Calculated properties

EuSrO2 (P4/mmm, no. 123)
functional: DFT (LDA)
net spin moment: 1.74 μB/atom

B2 CoFe, at 6 GPa
functional: DFT (PBEsol)
remark: without LO-TO splitting
highest-frequency Γ mode without LO–TO splitting: 269 cm^-1

Ni3PdGeSi3 (Pm, no. 6)
functional: DFT (LDA)
mean distance between the nickel site and the 10 closest atoms: 2.499 Å

InB3P4 (P-43m, no. 215)
functional: DFT (PBEsol)
ρ: 3.855 g/cm³
mean nearest-neighbor separation: 2.088 Å
a: 4.888 Å
mean distance between the phosphorus site and the 3 closest atoms: 2.052 Å

Mg4ZrSnSi2N8 (P1, no. 1)
functional: PET-OMAD-S (machine-learned potential)
minimum optical phonon frequency ω_min at the Γ point (imaginary modes negative): 146.0 cm^-1

Hf2VMoSi4 (Pmmm)
functional: DFT (PBE)
D(E) averaged from about 0.2 eV below to about 0.2 eV above E_F: 0.812 states/eV per atom

Cd3MnTe4 (Pmm2, no. 25)
functional: DFT (r2SCAN)
effective mass of electrons: 0.15 m0

K2TaNbO6 (R3m, no. 160), at 4 GPa
functional: WC
remark: doubtful
effective mass of electrons: 0.38 m0

LaSc2N3 (P-3m1)
functional: DFT (PBE)
minimum optical phonon frequency ω_min at the Γ point (imaginary modes negative): 82.08 cm^-1

NbCo6Ge3Si3 (P6mm, no. 183)
functional: MACE-MPA-0 (machine-learned potential)
elastic constant C44: 67.80 GPa

In2GaPSb2 (I-4m2), -2% uniaxial strain along [001]
functional: DFT (r2SCAN)
atomic volume: 29.6 A^3/atom

Cd4MnS5 (R3m, no. 160), -2% isotropic strain within the (0001) plane
functional: PET-OMat-S (machine-learned potential)
total energy per atom referenced to zero strain: 6.019 meV atom⁻¹
average in-plane stress (tensile positive): -1.916 GPa

Fe9Pt2Ni (P4/mmm)
functional: DFT (r2SCAN)
D(E) averaged from about 0.4 eV below to about 0.4 eV above E_F: 0.675 states/eV per atom
spin polarization P close to the Fermi level: -62.29 %
largest local spin magnetic moment μ_spin: 3.075 μB

rutile VO2 (P42/mnm, no. 136), +2% isotropic strain within the (001) plane
functional: MACE-MPA-0 (machine-learned potential)
total energy per atom referenced to zero strain: 5.134 meV atom⁻¹
average in-plane stress (tensile positive): 3.021 GPa

Al (Fm-3m, no. 225)
functional: DFT (PBE)
D(E) averaged from about 0.2 eV below to about 0.2 eV above E_F: 0.390 states/eV per atom
average band velocity magnitude at E_F: 15.01 10⁵ m/s
G_VRH: 36.56 GPa
Hill-averaged Young's modulus: 96.03 GPa
elastic constant C11: 128.6 GPa
elastic constant C12: 64.27 GPa
measured: shear modulus = 26 GPa (fcc), Young's modulus = 70.3 GPa (99% purity), C11 = 106.8 GPa (single crystal, 298 K, adiabatic), C12 = 60.7 GPa (300 K)

Ag (R-3m, no. 166), uniaxial strain ∥ [1-100]: +1.5%
functional: SCC-DFTB (tight binding)
D(E) averaged from about 0.2 eV below to about 0.2 eV above E_F: 0.345 states/eV per atom
average band velocity magnitude at E_F: 11.20 10⁵ m/s
total energy per atom referenced to zero strain: 0.857 meV atom⁻¹
uniaxial stress σ (positive in tension): 0.736 GPa

AgLiTaNbO6 (R3, no. 146), with the lattice vectors of NaLiTaNbO6
functional: DFT (PBEsol)
calculated energy gap: 2.44 eV

Er2CoS4 (Fd-3m, no. 227)
functional: DFT (PBE)
a: 10.85 Å

Mg2TiSnO6 (R3, no. 146), with the lattice vectors of Mg2SnSiO6
functional: DFT (PBE)
calculated energy gap: 3.30 eV

TiSnSi2O8 (Immm, no. 71)
functional: DFT (PBEsol)
atomic volume: 9.5 A^3/atom

cubic LaAlO3 (Pm-3m, no. 221), under uniaxial strain of -4.5% in the [111] direction, other dimensions fixed
functional: DFT (LDA)
total energy per atom referenced to zero strain: 33.52 meV atom⁻¹
uniaxial stress σ (positive in tension): -23.41 GPa

MnSnTe3 (R3, no. 146)
functional: MACE-MPA-0 (machine-learned potential)
remark: doubtful: it relaxed to a cell whose proportions differ from the given one's by over 8%
minimum optical phonon frequency ω_min at the Γ point (imaginary modes negative): 35.28 cm^-1

Pb2TiNbO6 (P4/mmm, no. 123), uniaxial strain ∥ [110]: -4.5%
functional: MACE-MPA-0 (machine-learned potential)
total energy per atom referenced to zero strain: 15.05 meV atom⁻¹
uniaxial stress σ (positive in tension): -8.224 GPa

NaBiS2 (R-3m), +1.6% biaxial strain in the (0001) plane, other dimensions held
functional: PET-MAD-S 1.6 (machine-learned potential)
total energy per atom referenced to zero strain: 4.339 meV atom⁻¹
average in-plane stress (tensile positive): 1.752 GPa

La2LuAlO6 (C2/m, no. 12)
functional: DFT (r2SCAN)
a: 9.717 Å
b: 5.616 Å
c-axis length: 5.673 Å
ρ: 7.493 g/cm³
mean nearest-neighbor separation: 2.038 Å
lattice angle β of the conventional cell: 124.5 °

vacancy-ordered double perovskite Rb2TiCl6
functional: DFT (LDA)
formation energy per atom: -2.05 eV atom⁻¹
measured: formation enthalpy = -1778 kJ/mol (powder, 298.15 K, National Bureau of Standards evaluation of solution calorimetry and decomposition pressures)

LuYSc2O6 (Imm2)
functional: DFT (r2SCAN)
remark: without LO-TO splitting
highest-frequency Γ mode without LO–TO splitting: 704 cm^-1

BiPb2TaO6 (C2/m, no. 12)
functional: PET-OMat-S (machine-learned potential)
B_0: 118 GPa

Re3S4Cl (P-1), -3% biaxial strain in the (001) plane
functional: PBE+D3(BJ)
a: 6.154 Å
b: 6.204 Å
c-axis length: 8.723 Å
ρ: 7.713 g/cm³
mean nearest-neighbor separation: 2.369 Å
minimum first-shell distance around Re: 2.336 Å

β-Si3N4 (P63/m, no. 176), +1.5% equibiaxial strain in (0001), other strain components zero
functional: DFT (PBE)
total energy per atom referenced to zero strain: 8.555 meV atom⁻¹
average in-plane stress (tensile positive): 8.341 GPa

MnFePd3Ni3 (P-4m2, no. 115)
functional: DFT (PBEsol)
D(E) averaged from about 0.2 eV below to about 0.2 eV above E_F: 0.697 states/eV per atom
largest local spin magnetic moment μ_spin: 3.450 μB

HfPtS4 (P2/m, no. 10), -0.75% isotropic strain within the (100) plane
functional: DFT (LDA)
total energy per atom referenced to zero strain: 1.110 meV atom⁻¹
average in-plane stress (tensile positive): -1.169 GPa